Compound	Space group	Case	Functional	Remark	Result	measured
F6NiPb2	P-3	-	r²SCAN+rVV10	-	lowest optical phonon frequency at Γ (imaginary shown as negative) 45.39 cm^-1	-
Sc2Te	I4/mmm	+3% biaxial strain in the (001) plane	HSE06	without LO-TO splitting	highest-frequency Γ mode without LO–TO splitting 277 cm^-1	-
Au4Ru2Sc3Zr3	I4/mmm	-	MACE-MPA-0 (machine-learned potential)	-	formation energy from the elements -0.64 eV atom⁻¹	-
Co3Fe2Ga6Ru	C2/m	-	SevenNet-l3i5 (machine-learned potential)	-	volume per atom 12.6 Å^3/atom	-
NaBa2CsCl6	R3	-	PBEsol	-	bulk modulus K 17 GPa	-
Cl2Cs2F4Pt	I4/mmm	-	PET-MAD-S 1.6 (machine-learned potential)	-	formation energy from the elements -2.12 eV atom⁻¹	-
PtTe5	P2/m	+2.25% shear, axes [010] and [100]	HSEsol	-	D(E) averaged from about 0.2 eV below to about 0.2 eV above E_F 0.132 states/eV per atom; strain energy per atom 1.703 meV/atom; shear stress 0.912 GPa	-
CdHg3Se2Te2	C2	-	HISS	-	computed band gap 0.57 eV	-
BaGa2Rh3	P6/mmm	-	PBEsol	-	bulk modulus K 130 GPa	-
O2RbSc	I-42d	-	HSE06	-	density 3.494 g/cm3; mean distance to the closest neighbouring atom 2.216 angstrom; cell length a 5.975 angstrom; unit-cell parameter c 8.650 angstrom; mean distance between the scandium site and the 4 closest atoms 1.983 angstrom	-
Cu4PdZr	F-43m	-	PBEsol	-	computed band gap 0.00 eV	-
BiSbSeTe2	P2/m	-0.75% [010] uniaxial strain	r²SCAN+D3(BJ)	-	volume per atom 31.9 Å^3/atom	-
Ba4SbAs	P4/mmm	-	r²SCAN+SOC	-	volume per atom 43.3 Å^3/atom	-
F6Rb3Rh	R-3	-	PBEsol	-	stiffness matrix element C44 9.10 GPa; maximum zone-centre vibrational frequency of the computational cell 522.6 cm^-1; Poisson's ratio (Hill) 0.414; polycrystalline longitudinal sound velocity 3.130 km s⁻¹; polycrystalline transverse sound velocity 1.198 km s⁻¹; Debye characteristic temperature from elastic data 152.8 K	-
As2BRb3	C2/c	-	PBEsol	-	computed band gap 1.39 eV	-
ScAlPAs	R3m	+1% biaxial strain in the (11-20) plane	r²SCAN+D3(BJ)-ATM	-	computed E_g^dir 1.700 eV	-
CdSTe2Zn2	I-4m2	+3% [001] uniaxial strain	PBEsol	-	lowest optical phonon frequency at Γ (imaginary shown as negative) 37.62 cm^-1	-
InGeS	P4/nmm	-	r2SCAN	-	volume per atom 21.2 Å^3/atom	-
CsNaMg2P2	P4mm	-	TASK	-	electron band mass 0.50 m_0	-
half-Heusler NbRuSb	F-43m	-	r²SCANh	-	computed E_g^dir 2.352 eV	-
Nb4Si4TaTi	P4/m	-	WC	-	D(E) averaged from about 0.4 eV below to about 0.4 eV above E_F 0.521 states/eV per atom	-
Sb2Se2Te	R-3m	+3% shear strain between [11-20] and [0001]	LDA	-	lowest optical phonon frequency at Γ (imaginary shown as negative) 56.21 cm^-1	-
KCuCl2	I-42d	-0.75% biaxial strain in the (001) plane	r2SCAN	-	strain energy per atom 0.473 meV/atom; mean in-plane stress σ_∥ (positive = tensile) -0.419 GPa	-
AlGa4InSb6	P3m1	-	PBEsol	-	formation energy from the elements -0.10 eV atom⁻¹	-
ZnNbF6	P312	-	LDA	-	formation energy from the elements -2.98 eV atom⁻¹	-
CrSi2 (chromium disilicide)	Fddd	(001) biaxial strain, ε = +3%	rev-vdW-DF2	-	strain energy per atom 17.78 meV/atom; mean in-plane stress σ_∥ (positive = tensile) 7.599 GPa	-
Ag2In2SSe3	Pm	+2% axial strain along [010] at fixed cross-section	r2SCAN	without LO-TO splitting	highest-frequency Γ mode without LO–TO splitting 336 cm^-1	-
AuCa3Pd2	P4/mmm	-	PBEsol	-	D(E) averaged from about 0.2 eV below to about 0.2 eV above E_F 0.410 states/eV per atom	-
δ-AuSn	-	-	PBEsol	-	cell length a 4.336 angstrom; unit-cell parameter c 5.540 angstrom; density 11.62 g/cm3; mean distance to the closest neighbouring atom 2.816 angstrom	a = 4.323, c = 5.523 Å (NiAs (B8) type, powder, X-ray diffraction), density 11.74 g/cm³ (δ, NiAs type)
hexagonal-diamond Ge	P63/mmc	+1.2% biaxial strain in the (11-20) plane	vdW-DF3-opt2	without LO-TO splitting	highest-frequency Γ mode without LO–TO splitting 273 cm^-1	unstrained Ge (4-layer polytype, P63/mmc): highest zone-centre phonon 299 cm⁻¹ (powder, Raman)
In2N3Sc	Imm2	-	HSE06	-	computed E_g^dir 2.162 eV	-
AsN2Ti3	P63/mmc	using the Ti3AuN2 cell parameters	LDA	doubtful: the average over energy may be far from the value at the Fermi level itself, and can even change the other way	D(E) averaged from about 0.4 eV below to about 0.4 eV above E_F 0.636 states/eV per atom	-